Calculations on ScNiTiSi2 (C2/m) with PET-OMat-S (machine-learned potential) yield a VRH shear modulus G of 75.51 GPa, an isotropic Young's modulus in the Voigt–Reuss–Hill (VRH) scheme of 190.9 GPa, a VRH Poisson's ratio of 0.264, a polycrystalline longitudinal elastic wave velocity vl of 7.173 km s⁻¹, an aggregate shear-wave velocity VS of 4.062 km s⁻¹ and an elastic Debye temperature θD of 544.5 K. With HSE06 hybrid DFT, we obtain for Pt3Au2Ga2 (R-3m, no. 166) a K0 of 157 GPa. With r2SCAN+SOC, we obtain for L12 FePd3 a magnetic moment per atom of 1.10 μB/atom. Measurements on FePd3 (Pm-3m) find a saturation moment per atom of 1.1 μB (magnetic induction). With DD-PBE0, we obtain for HfTi2GeO8 (Cmmm, no. 65) (constrained to the HfSn2GeO8 lattice) a computed band gap of 3.06 eV. With PBEsol+DMFT, we obtain for Nb6AlGa (P-4m2) a largest persistent d-electron local moment in the paramagnet of 0.184 μB, a maximum instantaneous local moment of a d shell of 1.742 μB and a mass enhancement factor of 1.133. Calculations on Sr3MgFe2O9 (P3m1, no. 156) with DFT (PBEsol) yield a magnetic moment per atom of 0.00 μB/atom. With r2SCAN meta-GGA, we obtain for WO3 (P-421m, no. 113) (+4.5% shear deformation between [110] and [001]) (remark: doubtful) a hole effective mass (harmonic mean over directions) of 1.658 m₀. With SCAN+rVV10, we obtain for Fe5RhPt2 (I4/mmm) a magnetic moment per atom of 2.04 μB/atom. Calculations on Sr2Cu6Sn (C2/m) with r2SCAN meta-GGA yield a ρ_calc of 6.717 g/cm^3, an average nearest-neighbor distance ⟨dNN⟩ of 2.617 angstrom, a length of lattice vector a of 9.678 angstrom, a b lattice parameter of 5.665 angstrom, a c-axis lattice parameter of 6.260 angstrom and a cell angle beta (conventional cell) of 103.4 °. Calculations on Nb5Ag3 (Cmm2) (on the lattice of W5Ag3) with DFT (PBEsol) yield a computed band gap of 0.00 eV. With rev-vdW-DF2, we obtain for AgCoCl3 (Cmc21, no. 36) (remark: doubtful) a hole effective mass (harmonic mean over directions) of 2.915 m₀. With r2SCAN meta-GGA, we obtain for PtS (P42/m, no. 84) (biaxially strained by -2% in the (100) plane) an elastic strain energy of 10.46 meV atom⁻¹ and an average in-plane stress (σxx + σyy)/2 (tensile > 0) of -4.920 GPa. Calculations on Au4Co3IrTe8 (R-3m, no. 166) with r2SCAN meta-GGA yield a mean density of states in a window of roughly ±0.4 eV centred on EF of 0.278 states/eV per atom. Calculations on SnH2Br2 (C2/c, no. 15) with r2SCAN+D3(BJ)-ATM (remark: doubtful) yield a hole effective mass (harmonic mean over directions) of 1.903 m₀. With PET-OMat-S+D3(BJ) (machine-learned potential), we obtain for C2H16Ga9N (P21, no. 4) a minimum optical phonon frequency ω_min at the Γ point (imaginary modes negative) of 20.21 cm-1. Calculations on Pd7Sn3 (C2/m, no. 12) with PET-OMat-S (machine-learned potential) (remark: without LO-TO splitting) yield a highest optical phonon frequency at Γ of 187 cm-1. Calculations on PtNi4 (I4/m, no. 87) with DFT (PBEsol) yield a V/N of 11.4 Å³/atom. With r2SCAN meta-GGA, we obtain for Mn2FeMoO6 (R3) (remark: doubtful: the run may have ended in a false, metastable or unconverged electronic or spin state) an E_f of -1.92 eV/atom. Calculations on KO (P63/mmc, no. 194) with DFT (PBEsol) yield a V/N of 17.7 Å³/atom. As measured, KO (Cmce) has a volume of 19.10 Å³/atom (diffraction). Calculations on anti-NiAs-type NbN with r2SCAN-L yield a computed band gap of 0.00 eV. In experiments on NbN (phase not stated), the band gap is 0 eV (a metal, no gap). With r2SCAN meta-GGA, we obtain for Ta6Te (C2/c) a mean density of states in a window of roughly ±0.4 eV centred on EF of 0.611 states/eV per atom, a VRH shear modulus G of 47.96 GPa, an isotropic Young's modulus in the Voigt–Reuss–Hill (VRH) scheme of 129.4 GPa, a VRH Poisson's ratio of 0.349, a polycrystalline longitudinal elastic wave velocity vl of 3.757 km s⁻¹ and an aggregate shear-wave velocity VS of 1.810 km s⁻¹. Calculations on ordered Cd0.6Zn0.4Se0.6Te0.4 (Cm, no. 8) (uniaxial [100] strain of -0.75%) with Stillinger-Weber (force field) yield an elastic strain energy of 0.379 meV atom⁻¹ and a σ (uniaxial, tension positive) of -0.580 GPa. Calculations on CoCu4In3 (P3m1, no. 156) with MACE-MPA-0 (machine-learned potential) (remark: without LO-TO splitting) yield a highest optical phonon frequency at Γ of 220 cm-1. With PET-MAD-S 1.6 (machine-learned potential), we obtain for Ir4In3Sn3 (P2/m) a minimum optical phonon frequency ω_min at the Γ point (imaginary modes negative) of 64.49 cm-1. Calculations on In3Al4AsBi6 (R3m, no. 160) (uniaxial [0001] strain of +0.8%) with GAM yield a V/N of 37.1 Å³/atom. Calculations on Ni3N (P6322) (+3% biaxial strain in the (10-10) plane) with HISS yield a mean density of states in a window of roughly ±0.2 eV centred on EF of 0.350 states/eV per atom, an elastic strain energy of 16.58 meV atom⁻¹ and an average in-plane stress (σxx + σyy)/2 (tensile > 0) of 8.770 GPa. With DFT (PBEsol), we obtain for ScSiO (C2/m, no. 12) (constrained to the LaSiO lattice) a computed band gap of 0.00 eV. Calculations on Nb3Fe (P4/mmm, no. 123) with MACE-MPA-0 (machine-learned potential) yield a V/N of 16.6 Å³/atom. With TM, we obtain for TiSe (Pnma, no. 62) (uniaxial [001] strain of -1.6%) a mean density of states in a window of roughly ±0.2 eV centred on EF of 0.553 states/eV per atom. With DFT (PBEsol), we obtain for UAu2 (Cmmm, no. 65) (biaxially strained by +2% in the (001) plane) a first-shell Au bond distance (max.) of 3.175 angstrom and an out-of-plane strain ε⊥ for the (001) orientation of -1.551 %. With DFT-LDA, we obtain for Sr4BaS5 (I4/m) (remark: doubtful: it includes the strain energy of another functional's geometry) an E_f of -2.43 eV/atom. With r2SCAN+D3(BJ), we obtain for C30H12O4 (P-1, no. 2) (under an applied pressure of 4 GPa) a hole effective mass (harmonic mean over directions) of 1.165 m₀.